According to PBEsol, cubic GaReBe4 [F-43m] has an electronic density of states near the Fermi level (within about 0.2 eV) of 0.537 states/eV per atom.
When unstrained C (diamond, Fd-3m) is measured, the highest zone-centre phonon is 1332 cm⁻¹ (single crystal, T2g, Raman). At the LDA level, rhombohedral C (carbon) [R-3m] (biaxially strained by -2% in the (0001) plane) (remark: without LO-TO splitting) shows a highest Γ-point phonon frequency of 1730 cm⁻¹.
At the PBEsol level, Pd2Au3Cu2Si3 [P2/m] (-1.6% uniaxial strain along [010]) shows an electronic density of states near the Fermi level (within about 0.2 eV) of 0.301 states/eV per atom, a strain-induced change in total energy of 0.979 meV atom⁻¹ and an axial stress under uniaxial loading (tensile positive) of -1.406 GPa.
According to PBE+U, trigonal Cr2CaSi2O8 [P-3c1] has an atomic volume of 14.1 A^3/atom.
At the PBEsol level, orthorhombic SnHfSe4 [Cmmm] shows an atomic volume of 26.3 A^3/atom.
At the SevenNet-l3i5 (machine-learned potential) level, tetragonal Ru2PbBaO6 [P42/mcm] shows an atomic volume of 13.1 A^3/atom.
According to PW91, trigonal BaSb2O6 (barium metaantimonate) [P-31m] (biaxially strained by -1.2% in the (0001) plane) has a strain-induced change in total energy of 3.467 meV atom⁻¹ and an avg. in-plane stress (+ = tension) of -2.832 GPa.
At the PBEsol level, orthorhombic In3PSb2 [Imm2] (+1.5% axial strain along [100] at fixed cross-section) shows an average distance from each atom to its closest neighbor of 2.656 angstrom, a shortest center-to-vertex distance in the Sb coordination polyhedron of 2.814 angstrom and a maximum distance from Sb to its first-shell neighbors of 2.833 angstrom.
At the PBE level, tetragonal V2SnCGe2 [I-4m2] shows an electronic density of states near the Fermi level (within about 0.2 eV) of 0.634 states/eV per atom.
At the PET-OMAD-S (machine-learned potential) level, orthorhombic Ga3AsSb2 [Imm2] (-1.6% strain applied along the [100] axis) shows an atomic volume of 26.2 A^3/atom.
According to PBE, In2AsSb [C222] (-1.5% uniaxial strain along [100], other dimensions held) has an electronic density of states near the Fermi level (within about 0.2 eV) of 0.415 states/eV per atom, a strain-induced change in total energy of 1.713 meV atom⁻¹ and an axial stress under uniaxial loading (tensile positive) of -1.174 GPa.
According to MACE-MPA-0 (machine-learned potential), tetragonal SnZrBa2O6 [P4/mmm] (remark: without LO-TO splitting) has a highest Γ-point phonon frequency of 662 cm⁻¹.
According to PBEsol, ZrSiC2 [P63mc] has a calculated band-gap energy of 0.82 eV.
At the PET-OMat-S (machine-learned potential) level, rhombohedral AlCu2Ru [R-3m] shows a bulk modulus B of 167 GPa.
According to r2SCAN, orthorhombic Mo6BC3 [Amm2] has an E_f of 0.10 eV per atom.
According to PBEsol, cubic PtMn3 [Pm-3m] (remark: not the ground state) has a net magnetization of 0.43 Bohr magnetons per atom.
According to PET-OMat-S (machine-learned potential), trigonal Al2BiScO6 [P-3m1] has a second-order elastic constant C44 of 116.6 GPa.
According to PBEsol, orthorhombic Al6Ir2Pt [Pmmm] (biaxially strained by -1% in the (001) plane) has an electronic density of states near the Fermi level (within about 0.2 eV) of 0.382 states/eV per atom, a strain-induced change in total energy of 4.006 meV atom⁻¹ and an avg. in-plane stress (+ = tension) of -3.931 GPa.
At the PET-OMAD-S (machine-learned potential) level, monoclinic Ge2Si [C2/m] (biaxially strained by -0.5% in the (010) plane) shows a strain-induced change in total energy of 0.509 meV atom⁻¹ and an avg. in-plane stress (+ = tension) of -0.758 GPa.
According to TPSS, hexagonal AlInAs2 [P-6m2] (remark: doubtful) has an electronic density of states near the Fermi level (within about 0.2 eV) of 0.277 states/eV per atom.
According to r2SCAN, orthorhombic GaSBr [Pmmn] (remark: doubtful: it includes the strain energy of another functional's geometry) has an E_f of -0.83 eV per atom.
According to SevenNet-0+D3(BJ) (machine-learned potential), trigonal ScRhLi2O4 [P-3m1] (at 5 gigapascals) has an atomic volume of 11.8 A^3/atom.
According to r2SCAN, TiHfC2 [P4/mmm] has a calculated band-gap energy of 0.00 eV.
According to r2SCAN, orthorhombic Cr2Ba3O7 [Cmce] has a largest single-site spin moment (m_max) of 1.990 Bohr magnetons.
Experimentally, GeS0.25Se0.75 (alloy, Pnma) has a band gap of 1.27 eV (nanostructure, diffuse reflectance). According to HSE06@PBE, monoclinic Ge4SSe3 [Pm] (+1% strain applied along the [010] axis) (remark: doubtful: the step to a band edge, which was taken from another method's bands, may not hold here) has a calculated band-gap energy of 1.31 eV.
At the PBE level, tetragonal NbZr2HfO8 [P-4m2] (remark: doubtful) shows an electronic density of states near the Fermi level (within about 0.4 eV) of 0.252 states/eV per atom.
According to PBE, orthorhombic MoHf [Cmmm] has a lowest zone-centre optic mode frequency (negative when imaginary) of 98.91 cm⁻¹.
Experimentally, Mo2S3Se (alloy, P63/mmc) has an optical gap of 1.79 eV (1 layer, photoluminescence). At the HSEsol level, trigonal Mo2S3Se [P3m1] (+3% axial strain along [1-100] at fixed cross-section) shows a calculated band-gap energy of 1.03 eV.
At the LDA level, orthorhombic Al4GaP5 [Imm2] shows an atomic volume of 20.1 A^3/atom.
In the lab, unstrained ScIn3 (Pm-3m) shows a volume of 22.18 Å³/atom (diffraction). At the PET-OMat-S (machine-learned potential) level, AuCu3-type ScIn3 [Pm-3m] (-3.6% uniaxial strain along [111]) shows an atomic volume of 23.3 A^3/atom.
At the PET-MAD-S 1.6 (machine-learned potential) level, Ti2MoPtSi4 [Pm] shows an atomic volume of 14.9 A^3/atom.
At the PBEsol level, beta-Sn [I41/amd] (+1% biaxial strain in the (110) plane) shows an electronic density of states near the Fermi level (within about 0.2 eV) of 0.481 states/eV per atom, a Fermi-surface average of v_F of 12.64 10⁵ m/s, a strain-induced change in total energy of 1.633 meV atom⁻¹ and an avg. in-plane stress (+ = tension) of 0.983 GPa.